Simulation summary

DFT-PBEsol run on Sr3PbTe4 in Pm-3m finished: incompressibility = 37 GPa
DFT-PBEsol run on WGeC2 in R3m, on the lattice of WSiC2 finished: ρ0λ within the basal plane = 12.70 10⁻¹⁶ Ω m², (ρλ)_c = 20.18 10⁻¹⁶ Ω m²
DFT-PBEsol run on InGaO3 II, +1.6% [0001] uniaxial strain, lateral dimensions fixed finished: strain energy per atom = 2.239 meV/atom, uniaxial stress (tension positive) = 4.264 GPa
DFT-PBEsol run on Ga4NAs3 in #215 finished: theoretical band-gap energy = 0.00 eV
PBE0@PBE run on Mg3CdSe4 in P-43m finished: theoretical band-gap energy = 3.67 eV
PBE+D3(BJ) run on rocksalt barium sulphide, -1% equibiaxial strain in (001) finished: directionally averaged hole effective mass (harmonic mean) = 0.545 m₀, strain energy per atom = 2.656 meV/atom, mean biaxial stress (tension positive) = -1.222 GPa
GW (G0W0@PBE) run on rocksalt calcium telluride in #225, -2% equibiaxial strain in (111) finished: theoretical band-gap energy = 2.56 eV; vs experiment: unstrained CaTe (Fm-3m): optical gap 4.1 eV
hybrid DFT (HSE06) run on GaBAs2 in #115, biaxially strained by +2.4% in the (001) plane, cell otherwise fixed finished: theoretical band-gap energy = 1.33 eV
SevenNet-l3i5 (machine-learned potential) run on ZrGa3 in #139 finished: cell volume per atom = 17.7 Å3/atom; vs experiment: volume 17.21 Å³/atom (diffraction)
DFT-PBEsol run on AlN (aluminum nitride) finished: c13 = 107.2 GPa, c33 = 357.4 GPa, c44 = 110.8 GPa, VRH Poisson's ratio = 0.253, Vickers hardness HV from an empirical formula = 18.02 GPa, polycrystalline longitudinal elastic wave velocity vl = 10.54 km/s; vs experiment: C13 100 GPa, C33 395 GPa (hexagonal, single crystal, 298 K), C44 125 GPa (wurtzite, 298 K), Poisson's ratio 0.25 (ceramic, hot-pressed), Vickers hardness 1225 kgf/mm² (approximate value), longitudinal speed of sound 10.73 km/s (ceramic, sample density 3.254 g/cm3)
DFT-PBEsol run on GaB2N2P in #156 finished: aggregate shear-wave velocity VS = 5.000 km/s, Debye characteristic temperature from elastic data = 777.6 K
PET-MAD-S 1.6 (machine-learned potential) run on GaBP2 in #115, -0.5% equibiaxial strain in (001) finished: strain energy per atom = 0.552 meV/atom, mean biaxial stress (tension positive) = -1.147 GPa
RPBE run on GeSi3 in Fmm2, +2% uniaxial strain along [100], other dimensions held finished: strain energy per atom = 4.374 meV/atom, uniaxial stress (tension positive) = 3.035 GPa
DFT-PBEsol run on Li5Sn2 in R-3m finished: cell volume per atom = 17.6 Å3/atom; vs experiment: volume 18.37 Å³/atom (diffraction)
DFT (LDA) run on YNi2B2C (yttrium nickel borocarbide) in #139 finished: DOS near EF (about ±0.2 eV) = 0.451 states/eV per atom
PBE+SOC run on NbGeSb in #129 finished: theoretical band-gap energy = 0.00 eV